DFT results

| formula | symmetry | case | functional | remark | energy of formation [eV/atom] | experiment |
|---|---|---|---|---|---|---|
| Li<sub>5</sub>Al<sub>4</sub> | P-3m1, trigonal | - | PBE+D3(BJ) | doubtful: it includes the strain energy of another functional's geometry | -0.21 | - |
| Zn2PI | R3m | - | SevenNet-0+D3(BJ) (machine-learned potential) | - | -0.37 | - |
| HgZn4Se4Te | Imm2 | - | AM05 | doubtful: it includes the strain energy of another functional's geometry | -0.43 | - |
| Li<sub>4</sub>Zn<sub>4</sub>SbP<sub>3</sub> | P-43m, cubic | - | DFT-PBEsol | - | -0.46 | - |
| TaSn<sub>3</sub>Se<sub>8</sub> | C2/m, monoclinic | - | r²SCAN+D3(BJ) | - | -0.52 | - |
| InGaSeTe | R3m | sheet, 1 layer | DFT (LDA) | doubtful: it includes the strain energy of another functional's geometry | -0.28 | - |
| FeCoB<sub>2</sub> | P2<sub>1</sub>/m, monoclinic | - | PET-OMat-S (machine-learned potential) | - | -0.36 | - |
| rhombohedral GeTe | - | - | PW91 | doubtful: it includes the strain energy of another functional's geometry | -0.09 | formation enthalpy -7.8 kcal/mol (298 K) |
| AlB<sub>5</sub>N<sub>6</sub> | Cm, monoclinic | freestanding sheet, 1 layer | PET-OMAD-S (machine-learned potential) | doubtful: it includes the strain energy of another functional's geometry | -1.14 | - |
| CsRb3F4 | Pm-3m | - | DFT-PBEsol | - | -2.65 | - |
| tetragonal ZrOS | P4/nmm | - | r²SCAN+D3(BJ)-ATM | - | -2.86 | - |
| FePdSn<sub>4</sub> | I422, tetragonal | - | DFT-PBEsol | - | -0.21 | - |
| HfCd | P4/nmm, tetragonal | - | r²SCAN+D3(BJ) | - | -0.10 | - |
| Ta<sub>3</sub>Nb<sub>3</sub>C<sub>2</sub>N<sub>4</sub> | C2, monoclinic | - | BLYP | doubtful: it includes the strain energy of another functional's geometry | -0.99 | - |
| CsYHgSe<sub>3</sub> | Cmcm, orthorhombic | - | DFT-PBEsol | - | -1.26 | - |
| Ba<sub>2</sub>ZrTaO<sub>6</sub> | Fm-3m, cubic | - | DFT-PBEsol | - | -3.19 | - |
| AlI<sub>3</sub>O<sub>9</sub> | P6<sub>3</sub>, hexagonal | - | r²SCAN+D3(BJ)-ATM | - | -0.98 | - |
| InTe | I4/mcm | - | optB88-vdW | doubtful: it includes the strain energy of another functional's geometry | -0.28 | formation enthalpy -71.2 kJ/mol (298.15 K, direct synthesis in a calorimetric bomb) |
| MoFeGa | I4mm, tetragonal | - | DFT-PBEsol | doubtful | -0.12 | - |
| NbMo<sub>2</sub> | P-3m1, trigonal | - | DFT-PBE | doubtful: it includes the strain energy of another functional's geometry | 0.30 | - |
| Ba<sub>2</sub>ZrTiO<sub>6</sub> | P4mm, tetragonal | - | DFT (r2SCAN) | - | -3.51 | - |
| HfO2 | P42/nmc | - | DFT (r2SCAN) | doubtful: it includes the strain energy of another functional's geometry | -3.75 | HfO2 (phase not stated): formation enthalpy -1113 kJ/mol (298 K) |
| rock-salt TaC | - | - | DFT-PBE | - | -0.64 | formation enthalpy -143.6 kJ/mol (298 K) |
| Fe<sub>5</sub>Co<sub>4</sub>Ni | P4/mmm, tetragonal | - | DFT-PBEsol | - | 0.00 | - |